| Formula | Symmetry | System | Functional | Remark | Result | measured |
|---|---|---|---|---|---|---|
| Ba2WTeO8 | I-4, #82 | - | PBEsol | doubtful | hole conductivity effective mass (directional harmonic mean) 3.227 m₀ | - |
| gallium monophosphide (GaP) | - | (110) surface, 7.8 Å film | PBE0@PBE | - | calculated E_gap 2.62 eV | bulk GaP (F-43m): band gap = 2.26 eV (300 K) |
| BSb | F-43m | (110) surface, 9.2 Å film | r2SCAN | - | EA 4.54 eV | - |
| BAlN2 | P-4m2, #115 | under -1% of biaxial strain in the (001) plane (on the ordered crystal's own axes) | PBE0 | - | calculated largest spacing between adjacent energy levels near the Fermi level 5.225 eV; calculated energy of the lowest unoccupied state relative to the highest occupied state 5.225 eV | - |
| 2H-stannic sulfide | P-3m1, #164 | isolated sheet, 1 layer | PBE+D3(BJ) | - | cleavage energy E_cl 0.32 J m-2 | - |
| Ru3Rh | Pmmn | - | PBE | - | cell parameter a 2.722 Å; unit-cell parameter b 4.303 Å; length of lattice vector c 9.434 Å; density 12.20 g/cm³; mean nearest-neighbour distance 2.663 Å; shortest interatomic distance 2.660 Å | - |
| TiAlGa2O6 | R3, #146 | - | MACE-MPA-0 (machine-learned potential) | - | modulus of rigidity (Hill average) 80.29 GPa; Young's modulus (Voigt–Reuss–Hill average) 210.5 GPa; elastic modulus C11 329.1 GPa; elastic modulus C12 152.8 GPa; elastic modulus C13 115.1 GPa; elastic modulus C33 263.4 GPa | - |
| MgCuF3 | Pm-3m, #221 | - | PBEsol | - | cell volume per atom 11.4 Å³ per atom | - |